[r2SCAN+D3(BJ)-ATM] Zn₇Se₂S₄Te in No. 8: average volume per atom = 21 Å^3/atom
[DFT (PBEsol)] rock-salt SrS in Fm-3m, +0.8% uniaxial strain along [111]: ΔE vs. the undeformed cell = 0.348 meV per atom, σ (uniaxial, tension positive) = 0.547 GPa
[DFT (PBEsol)] CaAuF₅ in No. 2, +1% (001) biaxial strain: calculated electronic band gap = 2.5 eV
[DFT (PBEsol)] Au₄Si in No. 121, -4.5% strain applied along the [110] axis (remark: without LO-TO splitting): maximum zone-center phonon frequency (no LO-TO splitting) = 337 cm⁻¹
[hybrid DFT (HSE06)] K3SbSe3 in R3m: calculated minimum vertical band gap = 2.823 eV
[PET-OMat-S (machine-learned potential)] ordered SrW₀.₅Mo₀.₅O₄ in No. 82: Voigt–Reuss–Hill shear modulus = 28.94 GPa, Young's modulus (Voigt–Reuss–Hill average) = 75.24 GPa, C11 = 106.1 GPa, C12 = 53.36 GPa, C13 = 39.19 GPa, C33 = 92.30 GPa
[DFT (r2SCAN)] Ca3PCl3 in Pm-3m: unit-cell edge length a = 5.688 Å, mass density = 2.324 g/cm^3, average nearest-neighbour interatomic distance = 2.844 Å; vs expt.: a = 5.683 Å (diffraction)
[hybrid DFT (HSE06)] ZrNi₆Al in No. 123, P = 16 GPa: D(E) averaged from about 0.2 eV below to about 0.2 eV above EF = 0.415 states/eV per atom